Computed values

We ran PBEsol on VPtNi in C2/c and found that its shortest distance from Pt to its first shell of neighbours is 2.576 Å and its longest distance from Pt to its first shell of neighbours is 2.697 Å.
We ran vdW-DF-cx on Pb2ZrSnO6 in I4mm (on the lattice of Pb2ZrTiO6) and found that its calculated smallest direct gap is 2.698 eV.
When In6CrSn2O9 in Fm-3m is calculated with PBE+U, the lattice constant a is 10.71 Å.
We ran PBEsol on Mn2Cu3 in I4/mmm (uniaxial strain ∥ [100]: +1%, transverse dimensions constant) and found that its density of states within about 0.2 eV of the Fermi level is 0.620 states/eV per atom, its spin polarisation near the Fermi level is -41.17 %, its largest spin moment on one atom is 3.474 μB, its energy relative to the unstrained cell is 0.322 meV/atom and its uniaxial stress, positive in tension is 1.407 GPa.
When TiMoSi4 in P21/m is calculated with WC, the density of states within about 0.4 eV of the Fermi level is 0.441 states/eV per atom.
When Cs2RbCoF5 in P4/mbm is calculated with PBE+U, the volume is 23.5 Å³ per atom.
We ran SevenNet-0+D3(BJ) (machine-learned potential) on Cd2SSe in R3m and found that its lowest optical phonon at the zone centre (negative if imaginary) is 29.48 cm⁻¹.
When wurtzite InSb in P63mc is calculated with PBEsol, the volume is 34.6 Å³ per atom. In the lab, InSb (F-43m) shows a volume of 33.85 Å³/atom (diffraction).
We ran MACE-MPA-0 (machine-learned potential) on Hg4TeSSe2 in Pm and found that its volume is 31.6 Å³ per atom.
We ran PBEsol+D3(BJ) on GaAl3N4 in P-4m2 (remark: doubtful) and found that its hole mass (harmonic mean over directions) is 0.629 m_e.
When In3Ga2AlSb6 in C222 is calculated with r2SCAN, the formation energy is -0.23 eV per atom.
When MgZn5S6 in Cm (P = 8 GPa) is calculated with PBE, the lattice constant a is 13.92 Å, the lattice constant b is 3.749 Å, the lattice constant c is 8.954 Å, the density is 4.013 g/cm³, the mean distance to the nearest neighbour is 2.289 Å and the shortest distance from Mg to its first shell of neighbours is 2.347 Å.
We ran r2SCAN on ordered Hf0.5Ti0.5O2 in Pc (uniaxial strain ε = +0.75% along [001]) and found that its longest distance from Hf to its first shell of neighbours is 2.383 Å and its mean transverse strain is -0.190 %.
We ran HSE06@PBE on tin dioxide in Fd-3m and found that its calculated smallest direct gap is 3.284 eV. Experiment gives SnO2 (P42/mnm) a band gap of 3.6 eV (bulk).
We ran SevenNet-0 (machine-learned potential) on CuAuSn8 in C222 (remark: without LO-TO splitting) and found that its highest zone-center phonon frequency is 131 cm⁻¹.
When platinum diarsenide in P-3m1 is calculated with PBE+D3(BJ), the density is 10.59 g/cm³, the mean distance to the nearest neighbour is 2.532 Å, the lattice constant a is 3.580 Å, the lattice constant c is 4.872 Å and the mean distance from the As site to its 3 nearest neighbours is 2.532 Å. When PtAs2 (Pa-3) is measured, the density is 10.8 g/cm³.